DFT results

crystal & symmetry & system & method & remark & result & expt. \\
\hline
rock salt HfN & Fm-3m & Mg substituting for Hf (Mg$_{Hf}$), site fraction 1/27 & vdW-DF-C09 & - & near-Fermi-level density of states (DOS, window half-width ≈ 0.4 eV) 0.260 states/eV per atom & - \\
ZrTeSe4 & P2/m & sheet, 2 layers & rev-vdW-DF2 & - & CBM depth below vacuum 4.87 eV & - \\
CaNbSi2O7 & C2 & - & TASK & - & near-Fermi-level density of states (DOS, window half-width ≈ 0.4 eV) 0.348 states/eV per atom & - \\
SrY3Co & R-3m & - & HSE06 & - & near-Fermi-level density of states (DOS, window half-width ≈ 0.4 eV) 1.028 states/eV per atom & - \\
chalcopyrite ZnSiAs$_{2}$ & - & Nb substituting for Zn (Nb$_{Zn}$), 10% Nb substitution & r²SCAN & - & total magnetization of the cell 1 μB; max. atomic spin moment m$_{s}$ 0.631 μB & - \\
In$_{2}$Se$_{5}$ & I4/m & neutral In vacancy (V$_{In}$), In-rich case, periodic cell with 28 atoms & PBEsol & doubtful & defect formation energy 3.68 eV & - \\
SiC & P3m1 & Ni substituting for Si (site 5 of 5), 1 in 35 & PBEsol & - & total magnetization of the cell 2 μB; max. atomic spin moment m$_{s}$ 0.790 μB & - \\
Ir$_{5}$V(010) surface & Cmmm & film 11.4 angstroms in thickness & HSE06 & - & near-Fermi-level density of states (DOS, window half-width ≈ 0.2 eV) 0.651 states/eV per atom & - \\
GaZnTi(11-20) surface & P-6m2 & film 8.4 angstroms in thickness & rev-vdW-DF2 & - & near-Fermi-level density of states (DOS, window half-width ≈ 0.2 eV) 0.721 states/eV per atom & - \\
AlB2-type MgB$_{2}$ & - & Nb substituting for Mg (Nb$_{Mg}$), site fraction 1/8 & r²SCAN & - & lattice constant a 3.068 Å; c lattice constant 3.482 Å; average distance from the dopant site to its 12 nearest neighbors 2.469 Å; ΔV$_{atom}$/V$_{atom}$ -0.775 % & - \\
Sc$_{2}$YSb$_{3}$(100) surface & I4/mmm & film 8.4 angstroms in thickness & HSE06 & - & near-Fermi-level density of states (DOS, window half-width ≈ 0.2 eV) 0.083 states/eV per atom & - \\
Ti$_{2}$ZrTe$_{6}$ & P-31m & - & M06-SX & - & near-Fermi-level density of states (DOS, window half-width ≈ 0.4 eV) 0.241 states/eV per atom & - \\
rhombohedral ZrPbO$_{3}$ & R3c & - & BEEF-vdW & - & volume per atom 14.9 Å³/atom & ZrPbO3 (Pbam): volume 14.27 Å³/atom (100 K, diffraction) \\
Pt$_{2}$HfS$_{3}$Se$_{3}$ & - & 2D sheet & HSE12s & - & calculated width of the largest electronic gap close to E$_{F}$ 1.588 eV; calculated electronic gap between occupied and empty levels 1.588 eV & - \\
AuYO(100) surface & P4/nmm & film 5.7 angstroms in thickness & r2SCAN+rVV10 & - & calculated electronic band gap 0.82 eV & - \\
Cr$_{5}$KSe$_{8}$ & C2/m & neutral Se vacancy (V$_{Se}$) (site 4 of 4), 28 atoms per supercell & optPBE-vdW & - & total magnetization of the cell 32 μB; max. atomic spin moment m$_{s}$ 3.416 μB & - \\
NiCo$_{8}$ & I4/mmm & - & r²SCAN & - & lattice constant a 7.441 Å; c lattice constant 3.510 Å & - \\
Zn$_{4}$SSe$_{2}$Te & Amm2 & neutral Zn vacancy (V$_{Zn}$) (next to 2 S and 2 Se), 32 atoms per supercell & HSE06 & - & calculated width of the largest electronic gap close to E$_{F}$ 2.050 eV; calculated electronic gap between occupied and empty levels 0.000 eV & - \\
BiPd$_{3}$(100) surface & Pmma & film 21.1 angstroms in thickness & PBEsol & - & near-Fermi-level density of states (DOS, window half-width ≈ 0.2 eV) 0.494 states/eV per atom & - \\
La2Pt3IrSn4 & C222 & neutral Sn vacancy (site 1 of 3), 30-atom cell, from the pure elements & r2SCAN+SOC & doubtful: it includes the strain energy of another functional's geometry & defect formation energy 2.03 eV & - \\
MoW$_{2}$SiC$_{4}$(11-20) surface & P3m1 & film 4.7 angstroms in thickness & mTASK & - & CBM depth below vacuum 3.78 eV & - \\
Pt$_{5}$Mo & P-62m & neutral Pt vacancy (V$_{Pt}$) (next to 2 Mo and 10 Pt), Pt-rich case, periodic cell with 36 atoms & r²SCAN & - & defect formation energy 0.88 eV & - \\
Zn$_{3}$La$_{2}$Ge & Pmm2 & Cd substituting for Zn (Cd$_{Zn}$) (next to 2 Ge and 1 Zn), site fraction 1/12 & HSEsol & - & near-Fermi-level density of states (DOS, window half-width ≈ 0.4 eV) 0.629 states/eV per atom & - \\
V2In & I4/mmm & (100) surface, 7.9 Å film & HSE06 & doubtful: it includes the strain energy of another functional's geometry & surface energy per unit area 2.24 J/m^2 & - \\
TaSnSe2 & P-6m2 & (11-20) surface, 8.5 Å film & HSE06 & - & near-Fermi-level density of states (DOS, window half-width ≈ 0.2 eV) 0.267 states/eV per atom & - \\
MgLaCu2 & P63/mmc & (10-10) surface, 7.9 Å film & PBEsol & - & surface energy per unit area 1.27 J/m^2 & - \\
Mo3MnAl2C2 & P3m1 & (11-20) surface, 7.4 Å film & r²SCAN & doubtful & surface energy per unit area 2.40 J/m^2 & - \\
PdCa$_{4}$N$_{2}$ & Cmcm & Sr substituting for Ca (Sr$_{Ca}$) (4-fold site), site fraction 1/16 & PBEsol & - & energy of substitution 0.23 eV & - \\
In$_{3}$Mg$_{4}$ & P6$_{3}$/m & Pb substituting for Mg (Pb$_{Mg}$) (next to 9 In and 3 Mg), site fraction 1/16 & PET-MAD-S 1.6 (machine-learned potential) & - & energy of substitution 0.32 eV & - \\
AlBa & R-3m & Ga substituting for Al (Ga$_{Al}$), site fraction 1/14 & LDA & doubtful: it includes the strain energy of another functional's geometry & energy of substitution -0.47 eV & - \\
Ta$_{3}$TiMg$_{3}$N$_{8}$ & R-3m & - & OFR2 & - & near-Fermi-level density of states (DOS, window half-width ≈ 0.4 eV) 0.170 states/eV per atom & - \\
Magnéli phase Ti$_{6}$O$_{11}$ & P-1 & P substituting for O (P$_{O}$) (site 1 of 11), site fraction 1/22 & PBEsol & - & near-Fermi-level density of states (DOS, window half-width ≈ 0.4 eV) 0.515 states/eV per atom; total magnetization of the cell 0.001 μB; max. atomic spin moment m$_{s}$ 0.000 μB; spin polarisation in the vicinity of the Fermi level 26.00 % & - \\